Calculated properties

PBEsol gives B1 Ga1 P3 Sb1 [P3m1, No. 156] (remark: doubtful: the cell is unstable against strain in DFT) an elastic stiffness coefficient c11 of 99.45 GPa, an elastic stiffness coefficient c12 of 15.99 GPa, an elastic stiffness coefficient c13 of 21.16 GPa, an elastic stiffness coefficient c33 of 70.92 GPa and an elastic stiffness coefficient c44 of -16.24 GPa. GW (G0W0 from PBE) gives rhombohedral barium titanate (+3% uniaxial strain along [0001]) a theoretical minimum direct band gap of 4.406 eV. When unstrained BaTiO3 (tetragonal, P4mm) is measured, the smallest direct gap is 3.13 eV (single crystal, 298 K, from k^2 extrapolation, optical absorption edge). RPBE predicts that GeSi3 [Fmm2] (+1% uniaxial strain along [100]) has a V/N of 23.1 Å3/atom. PBEsol gives Be1 Se1 Te1 Zn1 [P3m1, No. 156] a K0 of 63 GPa. PBEsol gives VTaC2 [P-6m2] an a-axis lattice constant of 3.578 angstrom, a lattice parameter c of 4.233 angstrom, a density of 9.055 g/cm3 and an average nearest-neighbour interatomic distance of 2.066 angstrom. revPBE gives TiWAlC [P-6m2] a DOS near EF (about ±0.2 eV) of 0.555 states/eV per atom. r2SCAN gives Ge3 Ru2 [I4/mmm, No. 139] an enthalpy of formation of 0.00 eV per atom. PET-OMAD-S (machine-learned potential) predicts that Sn2Ge [Fm-3m] has an elastic stiffness coefficient c11 of 52.56 GPa, an elastic stiffness coefficient c12 of 49.72 GPa and an elastic stiffness coefficient c44 of -8.06 GPa. PBEsol predicts that tetragonal lead titanate (remark: without LO-TO splitting) has a highest Γ-point phonon frequency of 653 cm-1. In the lab, PbTiO3 (P4mm) shows a highest zone-centre phonon of 626.8 cm⁻¹ (tetragonal perovskite, ceramic, 300 K, unpolarised Raman). PBEsol predicts that Ir2 Pt1 Rh1 [I4/mmm, No. 139] has an elastic stiffness coefficient c13 of 249.0 GPa, an elastic stiffness coefficient c33 of 518.2 GPa, an elastic stiffness coefficient c44 of 216.5 GPa, an orientationally averaged unscreened plasma frequency of 8.659 eV, a Drude ħω_p (ab-plane component) of 8.728 eV and a Drude plasma frequency for light polarized along c of 8.520 eV. PBE+D3(BJ)+SOC predicts that sphalerite-type cadmium selenide has a theoretical minimum direct band gap of 0.449 eV. In the lab, it shows a band gap of 1.7 eV (sphalerite, 300 K, direct). HSE06@PBE predicts that Al1 Ga1 N2 [P4/mmm, No. 123] has a theoretical E_gap of 2.36 eV. r2SCAN predicts that CuAu-ordered GaAlAs₂ [P4̄m2, No. 115] has an average electron effective mass of 0.16 m0. B3LYP predicts that Li1 Na2 S6 Y3 [C2/m, No. 12] (remark: doubtful: it includes the strain energy of another functional's geometry) has an enthalpy of mixing ΔH_mix from the R3̄m end members NaYS₂ and LiYS₂ of 6.734 meV per atom. GW (G0W0 from PBE) predicts that hexagonal lithium phosphide has a theoretical E_gap of 1.46 eV. PBE+D3(BJ) predicts that cubic BAs [F-43m] (+3% biaxial strain in the (001) plane, other dimensions held) has an average electron effective mass of 0.30 m0.